Calculated properties

Sc2BiAlO6 (No. 187) (at 16 GPa) was studied in DFT-PBE (remark: doubtful), where its m_e* equals 0.78 m₀.

Within DFT (LDA), wurtzite AlP (P63mc) (-2.4% biaxial strain in the (11-20) plane) is found to have a direction-averaged hole mass m_h (harmonic mean) of 0.493 m₀, an energy difference ΔE with respect to the unstrained lattice of 12.69 meV per atom and a ⟨σ_∥⟩ (tension positive) of -4.132 GPa.

CsBiSeTe (Pmm2) was studied in DFT-PBE (remark: doubtful: the gap is so narrow that the bands may be crossed or inverted), where its calculated bandgap energy equals 0.11 eV.

Ba3La2Bi3 (No. 115) was studied in MACE-MPA-0 (machine-learned potential), where its mean atomic volume equals 43.0 A^3/atom.

CsKTe (No. 216) (lattice fixed to that of CsKSe) was studied in HSE06@PBE, where its calculated bandgap energy equals 2.95 eV.

CdZnSSe (No. 156) (under biaxial strain of -1% in the (0001) plane) was studied in DFT-PBE, where its calculated min. direct gap equals 0.685 eV. As measured, Cd0.5Zn0.5S0.5Se0.5 (wurtzite, P63mc) has a band gap of 2.45 eV (film, 300 K, optical transmission).

Within WC, AlAgCu2 (No. 164) (lattice fixed to that of NiAgCu2) is found to have a mean magnitude of the group velocity on the Fermi surface of 7.950 10⁵ m/s.

Within HSE06@PBE, AlBN2 (Amm2) (at 2 GPa) is found to have a calculated min. direct gap of 4.325 eV.

CuPt-type Ga2AsSb (under biaxial strain of +1.6% in the (11-20) plane) was studied in PET-OMat-S (machine-learned potential), where its energy difference ΔE with respect to the unstrained lattice equals 4.743 meV per atom and its ⟨σ_∥⟩ (tension positive) equals 1.690 GPa.

C2Si (No. 156) was studied in HSE06@PBE, where its calculated min. direct gap equals 4.051 eV.

Y3Sc3AlN7 (No. 160) was studied in DFT (LDA), where its ΔE_f equals -2.26 eV atom⁻¹.

Gd3Nd2Sb3 (No. 193) was studied in PBE+U, where its ΔE_f equals -0.93 eV atom⁻¹.

Al2PAs (No. 160) (under biaxial strain of +3% in the (0001) plane) was studied in DFT-PBEsol (remark: without LO-TO splitting), where its highest phonon wavenumber at q = 0 (without LO–TO splitting) equals 408 cm^-1.

Within DFT-PBEsol, B1 aluminium arsenide is found to have a ρ of 4.667 g/cm3, a mean nearest-neighbour distance of 2.627 Å, a unit cell dimension a of 5.254 Å and a minimum nearest-neighbour distance for Al of 2.627 Å. As measured, AlAs (zincblende, F-43m) has a density of 3.76 g/cm³ (calculated from lattice parameter).

rhombohedral barium titanium oxide (No. 160) (+0.8% axial strain in the [0001] direction) was studied in DFT-PBEsol, where its average strain perpendicular to the loading direction equals -0.089 %.

Within optB88-vdW, a 2D sheet of SnPtSe4 (biaxial in-plane strain ε = +2%) is found to have a calculated bandgap energy of 0.93 eV.

CuAl3 (No. 123) was studied in DFT-PBE, where its mean atomic volume equals 15.1 A^3/atom.

Within DFT-PBE, Nb4Co7Cu (No. 10) (uniaxial ε_[001] = +1.5%, ε_⊥ = 0) is found to have a calculated bandgap energy of 0.00 eV.

Ag2CuSn (No. 11) (under biaxial strain of +1% in the (001) plane) was studied in revPBE, where its calculated bandgap energy equals 0.00 eV.

Co (Fm-3m) (-0.5% biaxial strain in the (110) plane) was studied in DFT-PBE, where its mean atomic volume equals 10.8 A^3/atom. Measurements on unstrained Co (Fm-3m) find a volume of 11.13 Å³/atom (diffraction).

Within PBE+D3(BJ), WMoS2Te2 (No. 6) (-1.6% axial strain in the [010] direction) is found to have a density of electronic states g(E) within roughly 0.4 eV on either side of the Fermi level of 0.328 states/eV per atom, an energy difference ΔE with respect to the unstrained lattice of 2.340 meV per atom and a uniaxial stress (tension positive) of -1.875 GPa.

Pd3Ta (I4/mmm) (on the lattice of Pd3Cu) was studied in EAM (force field) (remark: without LO-TO splitting), where its highest phonon wavenumber at q = 0 (without LO–TO splitting) equals 255 cm^-1.

A 2D sheet of In2TeSe (biaxial in-plane strain ε = +2%) was studied in DFT-r2SCAN, where its m_e* equals 0.44 m₀.

Within DFT-PBE, SnSi7 (No. 115) is found to have a mean atomic volume of 22.1 A^3/atom.